Calculated properties

TiTaSi4 [P21/m], (010) surface, 5.4 Å film
functional: LDA
density of states within about 0.2 eV of the Fermi level: 0.506 states/eV per atom

Ga6Te3Se2S, isolated sheet
functional: r2SCAN
remark: doubtful: the cell and its end members may not have kept one structure
energy of mixing from Ga2TeSe and Ga2TeS as such sheets: -1.840 meV/atom

corundum-type indium(III) oxide [R-3c, rhombohedral]
functional: PBE+D3
calculated band gap: 1.19 eV
experiment: band gap = 3.0 eV (corundum type, approximate)

wurtzite mercury sulfide, (11-20) face, 4.2-Å-thick slab
functional: rSCAN
remark: doubtful: it includes the strain energy of another functional's geometry
surface energy: 0.17 J/m²

orthorhombic zirconium dioxide [Pca2_1, orthorhombic], (100) face, 10.6-Å-thick slab
functional: LDA
remark: doubtful
electron affinity: 4.29 eV
experiment: ZrO2 (phase not stated): electron affinity = 2.4 eV

zinc-blende HgSe [F-43m], (110) surface, 11.1 Å film
functional: PBE
surface energy: 0.14 J/m²

orthorhombic ordered Sn0.125Si0.375Ge0.5 [Amm2, orthorhombic], neutral point defect H_i, pure-element reservoirs, 32-atom supercell
functional: PET-OMAD-S (machine-learned potential)
defect formation energy: 0.80 eV

tetragonal AlGa2Sb3 [I-4m2, tetragonal], neutral point defect Vac_Sb (next to 4 Ga), biaxially strained by -1% in the (001) plane, supercell of 30 atoms, pure-element chemical potentials
functional: SevenNet-l3i5 (machine-learned potential)
defect formation energy: 1.84 eV

monoclinic Ga2InScO6 [Cm, monoclinic]
functional: mBJ
calculated band gap: 4.30 eV

ordered FeSe0.5S0.5, isolated sheet
functional: WC
remark: doubtful: the cell and its end members may not have kept one structure
energy of mixing from FeS and FeSe as such sheets: -4.917 meV/atom

Mg2CdZnS4 [Pm], P substituting for S (next to 3 Mg and 1 Zn), 1 in 16
functional: PBEsol
largest spin moment on one atom: 0.269 μB

zinc-blende CdS [F-43m]
functional: r2SCAN
volume: 25.5 Å³ per atom
experiment: volume = 24.81 Å³/atom (diffraction)

rhombohedral AlInO3 [R3c, rhombohedral], (11-20) face, 5.2-Å-thick slab
functional: PBE+D3
calculated band gap: 1.70 eV

alpha-NaFeO2-type potassium bismuth sulfide, (11-20) face, 6.2-Å-thick slab
functional: HSE06@PBE
electron affinity: 3.24 eV

Si2CGe [P3m1], neutral C-on-Si antisite (3-fold site), 36-atom cell, from the pure elements
functional: r²SCAN+rVV10
remark: doubtful: it includes the strain energy of another functional's geometry
defect formation energy: 5.37 eV

fluorite-type strontium chloride, (111) face, 4.0-Å-thick slab
functional: HSE06@PBE
calculated band gap: 6.37 eV
experiment: bulk SrCl2 (Fm-3m): band gap = 7.5 eV